First-principles data

DFT-LDA run on hexagonal Mg4AsCl5 in P-62m, hexagonal finished: elastic constant C44 = 12.47 GPa, Voigt-Reuss-Hill Poisson ratio ν_VRH = 0.395
MACE-MPA-0 (machine-learned potential) run on rhombohedral ordered Na0.5Li0.5Ta0.5Nb0.5O3 in R3, rhombohedral finished: elastic constant C44 = 47.55 GPa, maximum zone-centre vibrational frequency of the computational cell = 896.0 1/cm, ΔE_mix vs. R3 NaLiNb2O6 and R3 NaLiTa2O6 = -0.748 meV atom⁻¹, Voigt-Reuss-Hill Poisson ratio ν_VRH = 0.259, longitudinal sound velocity v_l (polycrystalline) = 5.560 km/s, speed of sound (shear waves, polycrystal) = 3.172 km/s
PET-OMat-S (machine-learned potential) run on tetragonal RhCuAl2 intermetallic in P4/mmm, tetragonal finished: elastic constant C44 = 97.99 GPa, Voigt-Reuss-Hill Poisson ratio ν_VRH = 0.336
MACE-MPA-0 (machine-learned potential) run on Cu2InGaO4 in P-3m1 finished: elastic constant C44 = 27.30 GPa, Voigt-Reuss-Hill Poisson ratio ν_VRH = 0.347, longitudinal sound velocity v_l (polycrystalline) = 5.579 km/s, speed of sound (shear waves, polycrystal) = 2.697 km/s, Debye temperature (elastic) = 384.4 K
EAM (force field) run on tetragonal Co2NiCu intermetallic in I4/mmm, tetragonal finished: elastic constant C44 = 105.3 GPa, Voigt-Reuss-Hill Poisson ratio ν_VRH = 0.321, longitudinal sound velocity v_l (polycrystalline) = 5.408 km/s, speed of sound (shear waves, polycrystal) = 2.779 km/s, Debye temperature (elastic) = 413.8 K
PET-OMAD-S (machine-learned potential) run on trigonal gallium vanadium carbide GaVC2 in P3m1, trigonal finished: elastic constant C44 = 35.40 GPa
MACE-MPA-0 (machine-learned potential) run on gallium nitride (GaN) finished: elastic constant C44 = 83.62 GPa, Voigt-Reuss-Hill Poisson ratio ν_VRH = 0.230, longitudinal sound velocity v_l (polycrystalline) = 6.994 km/s, speed of sound (shear waves, polycrystal) = 4.139 km/s, Debye temperature (elastic) = 601.8 K; vs measured: C44 105 GPa (wurtzite, single crystal, bulk), Poisson's ratio 0.183 (298 K), longitudinal speed of sound 8 km/s (wurtzite), transverse speed of sound 4.444 km/s (single crystal, average of measured single-crystal elastic constants), Debye temperature 600 K (298 K)
PET-MAD-S 1.6+D3(BJ) (machine-learned potential) run on hexagonal MoPBr in P63mc, hexagonal finished: elastic constant C44 = 13.18 GPa, Voigt-Reuss-Hill Poisson ratio ν_VRH = 0.248